First-principles data

r²SCAN+U run on Ti5O9 [P-1, No. 2] finished: shear modulus = 88 GPa, Young's modulus = 229 GPa
DFT (PBEsol) run on TiNbRu4Ga2 [P4/mmm] finished: shear modulus = 102 GPa, Young's modulus = 268 GPa
r²SCAN+rVV10 run on Ge5Te6 [R-3m] finished: shear modulus = 10 GPa, Young's modulus = 29 GPa
r2SCAN meta-GGA run on Cu3AlS4 [I-42m, No. 121] finished: shear modulus = 23 GPa, Young's modulus = 63 GPa
r²SCAN+rVV10 run on CoIrSe3 [P2_1/c, No. 14] finished: shear modulus = 84 GPa, Young's modulus = 209 GPa
r²SCAN+rVV10 run on Bi2Hg2TaO4F4 [P2_1/c, No. 14] finished: shear modulus = 29 GPa, Young's modulus = 79 GPa
r2SCAN meta-GGA run on Mg6HfN2 [P-3m1, No. 164] finished: shear modulus = 41 GPa, Young's modulus = 103 GPa
r2SCAN meta-GGA run on Li5Pd4Pt [R-3m, No. 166] finished: shear modulus = 38 GPa, Young's modulus = 102 GPa
r2SCAN meta-GGA run on NaFeS2 [I-42d] finished: shear modulus = 10 GPa, Young's modulus = 27 GPa
r²SCAN+D4 run on antimony arsenide [P6_3mc, No. 186] finished: shear modulus = 16 GPa, Young's modulus = 41 GPa
r²SCAN+U run on La2Cu2O5 [Pna2_1, No. 33] finished: shear modulus = 36 GPa, Young's modulus = 98 GPa
DFT (PBEsol) run on Li2MgSc4Si8O24 [C2/m] finished: shear modulus = 51 GPa, Young's modulus = 126 GPa
r2SCAN meta-GGA run on Ba3LaLu2ScO9 [R3, No. 146] finished: shear modulus = 53 GPa, Young's modulus = 136 GPa
r2SCAN meta-GGA run on LiSi11B6 [P-1, No. 2] finished: shear modulus = 72 GPa, Young's modulus = 172 GPa
r²SCAN+rVV10 run on α-germanium monotelluride [R3m, No. 160] finished: shear modulus = 29 GPa, Young's modulus = 68 GPa [observed: shear modulus 20 GPa (resonant ultrasound spectroscopy at room temperature), Young's modulus 50.9 GPa (resonant ultrasound spectroscopy at room temperature)]
r2SCAN meta-GGA run on MgAg7 [Fm-3m, No. 225] finished: shear modulus = 16 GPa, Young's modulus = 47 GPa